Computed values

1. Bi₃Sr in Pm3̄m, No. 221: r²SCAN+rVV10 volume 31.6 Å³/atom
2. PdEuKO₃ in C2/m, No. 12: r2SCAN volume 15.2 Å³/atom; vs experiment: volume = 15.13 Å³/atom (294 K, diffraction)
3. La3Y13O24 in C2: r2SCAN volume 15.6 Å³/atom
4. SnMg₂SiN₄ in I4̄2m, No. 121: r2SCAN volume 12.1 Å³/atom
5. BaLiF₃ in Pm3̄m, No. 221: r2SCAN volume 12.6 Å³/atom
6. MoIn₂SbO₈ in Cmmm, No. 65: r²SCAN+U volume 12.2 Å³/atom
7. LaAg2BiO2Se2 in P4mm: r2SCAN volume 19.6 Å³/atom
8. Cs2NiP2S6 in P21/c: r²SCAN+rVV10 volume 25.8 Å³/atom; vs experiment: volume = 26.35 Å³/atom (diffraction)
9. Na4P2S6 in C2/m: r2SCAN volume 22.7 Å³/atom
10. SnHgS in P2₁/m, No. 11: r²SCAN+rVV10 volume 27.4 Å³/atom
11. Co₂Y₅O₁₂ in P1, No. 1: r²SCAN+U volume 12.4 Å³/atom
12. FeAsSe in P2₁/c, No. 14: r2SCAN volume 15.7 Å³/atom
13. Rb2UO4 in I4/mmm: r2SCAN volume 19.0 Å³/atom
14. MoIrO₆ in P2₁/c, No. 14: r2SCAN volume 12.7 Å³/atom
15. V₄O₉ in Pnma, No. 62: r²SCAN+U volume 11.6 Å³/atom; vs experiment: volume = 11.76 Å³/atom (diffraction)
16. La₄N₂S₃ in Pnnm, No. 58: r2SCAN volume 23.9 Å³/atom
17. VAg₅S₄F₂ in Amm2, No. 38: r2SCAN volume 19.1 Å³/atom
18. CeLiO₂ in P2₁/c, No. 14: r²SCAN+U volume 12.7 Å³/atom
19. CsVBr3 in P63/mmc: r²SCAN+U+rVV10 volume 31.0 Å³/atom; vs experiment: volume = 31.36 Å³/atom (diffraction)
20. Bi2MgMnO6 in R3: r²SCAN+U volume 12.0 Å³/atom
21. Na4SnS4 in P-421c: r2SCAN volume 23.7 Å³/atom
22. Tb₂SrO₄ in Pnma, No. 62: r2SCAN volume 14.8 Å³/atom; vs experiment: volume = 14.91 Å³/atom (diffraction)
23. SnLi₂S₃ in C2/c, No. 15: r2SCAN volume 18.2 Å³/atom; vs experiment: volume = 18.06 Å³/atom (296 K, diffraction)
24. Ni₂Ag₃O₄ in P6₃/mmc, No. 194: r²SCAN+U volume 11.7 Å³/atom; vs experiment: volume = 11.72 Å³/atom (diffraction)